Calculated properties

WS<sub>2</sub> [P4<sub>2</sub>/mnm, No. 136] by PBEsol (remark: without LO-TO splitting) => highest Γ-point phonon frequency 491 cm^-1 [experiment: WS2 (P63/mmc): highest zone-centre phonon = 438 cm⁻¹ (at 300 K, by infrared reflectance, on a pressed pellet)]
half-Heusler LiZnN, +0.8% (110) biaxial strain by CHGNet 0.3.0 (machine-learned potential) (remark: without LO-TO splitting) => highest Γ-point phonon frequency 390 cm^-1
SnGeHfSiO<sub>8</sub> [Imm2, No. 44] by PBEsol (remark: without LO-TO splitting) => highest Γ-point phonon frequency 831 cm^-1
ordered In<sub>0.5</sub>Ga<sub>0.5</sub>Te [R3m, No. 160] by MACE-MPA-0+D3(BJ) (machine-learned potential) (remark: without LO-TO splitting) => highest Γ-point phonon frequency 232 cm^-1
Sc5NiSb3 [P63/mcm] by MACE-MPA-0 (machine-learned potential) (remark: without LO-TO splitting) => highest Γ-point phonon frequency 219 cm^-1
Na2TaNbO6 [Cm] by MACE-MPA-0 (machine-learned potential) (remark: without LO-TO splitting) => highest Γ-point phonon frequency 883 cm^-1
ordered Sn<sub>0.25</sub>Ge<sub>0.375</sub>Si<sub>0.375</sub> [R3m, No. 160] by PET-OMAD-S (machine-learned potential) (remark: without LO-TO splitting) => highest Γ-point phonon frequency 375 cm^-1
Ag<sub>7</sub>Cu<sub>5</sub>Sn<sub>3</sub>Sb [Pmm2, No. 25] by SevenNet-l3i5 (machine-learned potential) (remark: without LO-TO splitting) => highest Γ-point phonon frequency 163 cm^-1
NbSi<sub>5</sub>C<sub>6</sub> [P3m1, No. 156] by PET-OMat-S (machine-learned potential) (remark: without LO-TO splitting) => highest Γ-point phonon frequency 865 cm^-1
griceite (LiF), uniaxial strain ∥ [001]: +0.8% by LDA (remark: without LO-TO splitting) => highest Γ-point phonon frequency 357 cm^-1 [experiment: unstrained LiF (Fm-3m): highest zone-centre phonon = 305.2 cm⁻¹]
WMnZn [Ama2, No. 40] by PET-OMat-S (machine-learned potential) (remark: without LO-TO splitting) => highest Γ-point phonon frequency 391 cm^-1
alpha-Sn by GFN1-xTB (tight binding) (remark: without LO-TO splitting) => highest Γ-point phonon frequency 215 cm^-1 [experiment: Sn (alpha (diamond cubic), Fd-3m): highest zone-centre phonon = 196.7 cm⁻¹ (film, 300 K, Raman mapping)]
HfSi<sub>5</sub>Ge<sub>6</sub> [P3m1, No. 156] by PET-MAD-S 1.6 (machine-learned potential) (remark: without LO-TO splitting) => highest Γ-point phonon frequency 404 cm^-1
TiSiC<sub>2</sub> [P6<sub>3</sub>mc, No. 186], pressure: 12 GPa by CHGNet 0.3.0 (machine-learned potential) (remark: without LO-TO splitting) => highest Γ-point phonon frequency 803 cm^-1
defect chalcopyrite CdGa<sub>2</sub>Se<sub>4</sub> [I-4, No. 82] by PBEsol (remark: without LO-TO splitting) => highest Γ-point phonon frequency 253 cm^-1 [experiment: highest zone-centre phonon = 257 cm⁻¹ (single crystal, room-temperature Raman)]
hcp Ag [P63/mmc], -0.5% uniaxial strain along [0001] by LDA (remark: without LO-TO splitting) => highest Γ-point phonon frequency 190 cm^-1